Computed values

formula; space group; system; experiment; functional; remark; result
NiTeSe(11-20) surface; P3m1; 7.4 Å slab; -; DFT-LDA; -; surface energy 0.89 J/m2
β-Sn; I41/amd; (001) surface, 4.0 Å film; Sn (I41/amd): mean surface energy 0.685 J/m² (in Sn vapour, wire stretching); SevenNet-l3i5 (machine-learned potential); -; surface energy 0.35 J/m2
Sc4AlInN6; C2; -; -; PET-OMat-S (machine-learned potential); -; volume 11.3 Å³/atom
L11 NiCu; R-3m; (11-20) surface, 7.5 Å film; -; DFT (PBEsol); -; work function 4.20 eV
ordered Ta3Sn0.25Ge0.25Si0.5; Fm-3; -; -; DFT (PBEsol); -; "density of states within about 0.4 eV of the Fermi level 0.938 states/eV per atom; energy of mixing from Ta6GeSi and Ta6SnSi in the Pm-3 structure -7.745 meV/atom"
Sn3Ge; Cc; -; -; rSCAN; -; density of states within about 0.4 eV of the Fermi level 0.225 states/eV per atom
ordered In0.5Ga0.5As0.75Sb0.25; R3m; -; -; DFT-LDA; doubtful: it includes the strain energy of another functional's geometry; energy of formation -0.20 eV/atom
Zn6S5Se; P-4m2; -; -; PBE+D3; -; calculated band gap 1.97 eV
O1-CoO2; -; two-dimensional (2D) nanosheet, 2-layer; -; DFT-LDA; -; net moment 0.28 μB/atom
chalcopyrite LiGaSe2(110) surface; -; 6.2 Å slab; bulk LiGaSe2 (I-42d): band gap 3.4 eV (powder, optical band gap); vdW-DF2; -; calculated smallest direct gap 2.326 eV
YAlO3(11-20) surface; R-3c; 5.3 Å slab; -; DFT (PBEsol); -; calculated band gap 4.06 eV
ordered SnS1.5Se0.5; P3m1; Se(S)^0 (site 3 of 6), relative to the pure elements, supercell of 36 atoms; -; MACE-MPA-0 (machine-learned potential); doubtful: it includes the strain energy of another functional's geometry; defect formation energy 0.11 eV
ordered Mg0.5Zn0.5O; P4/mmm; -; Mg0.5Zn0.5O (alloy): band gap 4.5 eV (film); GLLB-SC; -; calculated band gap 3.05 eV
beta-H2CoO2; -; two-dimensional (2D) nanosheet, thickness 1 layer; -; r²SCAN+rVV10; -; work function 1.85 eV
Al4P3Sb; Amm2; -; -; B3LYP; -; calculated band gap 1.72 eV
ordered Sn0.5Ge0.5Se0.5Te0.5; R3m; -; -; DFT (PBEsol); -; lowest optical phonon at the zone centre (negative if imaginary) 68.97 cm⁻¹
Ti2AlC MAX phase; -; Ga(Al), sublattice concentration 1/8; -; DFT (PBEsol); -; density of states within about 0.4 eV of the Fermi level 0.406 states/eV per atom
ordered Sn0.5Ge0.5O; P4/nmm; V(O)^0 (next to 4 Ge), relative to the pure elements, supercell of 32 atoms; -; DFT-LDA; doubtful: it includes the strain energy of another functional's geometry; defect formation energy 4.50 eV
MoP2(010) surface; Cmc2_1; 11.1 Å slab; -; DFT (PBEsol); -; surface energy 1.58 J/m2
ordered W0.5Mo0.5SeTe; Cm; two-dimensional (2D) nanosheet, thickness 1 layer; -; vdW-DF-C09; -; ionization energy 5.03 eV
CdZnS2; R3m; Al substituting for Zn (site 2 of 2), 1 in 8; -; DFT (PBEsol); -; substitution energy 0.58 eV
CdHgZnSe3; Imm2; V(Hg)^0, periodic cell with 30 atoms; -; DFT (PBEsol); doubtful: the moment doesn't fit the electron count, so bands are partly filled on this k-mesh; "calculated widest gap near the Fermi level 0.332 eV; calculated gap between filled and empty levels 0.000 eV"
CsBi2; Fd-3m; -; -; DFT (PBE); doubtful; density of states within about 0.4 eV of the Fermi level 0.450 states/eV per atom
MnAs(100) surface; Pnma; 5.4 Å slab; -; DFT (PBEsol); -; surface energy 2.08 J/m2